Simulation summary

We ran HSE on LiGa$_6$Si [Imm2, No. 44] and found that its theoretical bandgap is 0.98 eV.
We ran DD-RSH-CAM with spin-orbit coupling on Cu$_2$ZnGaAlSe$_5$ [P1, No. 1] and found that its theoretical bandgap is 2.31 eV.
We ran HSE on YBiO3 [R3c] and found that its theoretical bandgap is 4.47 eV. In experiments on YBiO3 (defective fluorite-type cubic, Fm-3m), the smallest direct gap is 3.6 eV (film, spectroscopic ellipsometry and optical transmission).
When Tl$_2$PdAs$_4$Se$_6$S$_2$ [Cm, No. 8] is calculated with HSE, the theoretical bandgap is 1.70 eV.
When Na$_5$(IO$_3$)$_4$F·2H$_2$O [I4, No. 79] is calculated with HSE, the theoretical bandgap is 4.81 eV.
When monoclinic As2Se3 [P21/c] is calculated with TASK, the theoretical bandgap is 1.98 eV. In experiments on As2Se3 (P21/c), the band gap is 2.1 eV (crystalline).
We ran r²SCAN on GeSiB5 [C2] and found that its theoretical bandgap is 1.46 eV.
When Ag$_2$MgGeTe$_4$ [Pc, No. 7] is calculated with HSE, the theoretical bandgap is 1.29 eV.
When Cs$_2$PdTe [Cmcm, No. 63] is calculated with HSE, the theoretical bandgap is 2.06 eV.
We ran r2SCANh on Ga$_2$Se$_3$ [C2/m, No. 12] and found that its theoretical bandgap is 0.29 eV. In experiments on Ga2Se3 (phase not stated), the band gap is 1.98 eV.
We ran HSE on Li$_2$LuYFe$_2$H$_{12}$ [I$\bar{4}$2d, No. 122] and found that its theoretical bandgap is 3.99 eV.
When La$_3$AlTiTe$_7$ [P6$_3$, No. 173] is calculated with HSE, the theoretical bandgap is 1.30 eV.